Benchmark for K3Nb3O6(BO3)2 (P31m)

### Volume
| source | value | notes |
|---|---|---|
| r²SCAN | 13.26 Å³/atom | calculated |
| HSE06 | 13.23 Å³/atom | calculated |
| PBE | 13.67 Å³/atom | calculated |
| r2SCAN+rVV10 | 13.13 Å³/atom | calculated |
| r2SCANh | 13.16 Å³/atom | calculated |
| SevenNet-l3i5 (machine-learned potential) | 13.91 Å³/atom | calculated |
| PBEsol | 13.17 Å³/atom | calculated |
| expt. | 13.16 Å³/atom | diffraction |

### Lattice constant a
| source | value | notes |
|---|---|---|
| PBEsol | 8.805 Å | calculated |
| r²SCAN | 8.807 Å | calculated |
| expt. | 8.753 Å | diffraction |

### Lattice constant c
| source | value | notes |
|---|---|---|
| r²SCAN | 3.947 Å | calculated |
| PBEsol | 3.923 Å | calculated |
| expt. | 3.966 Å | diffraction |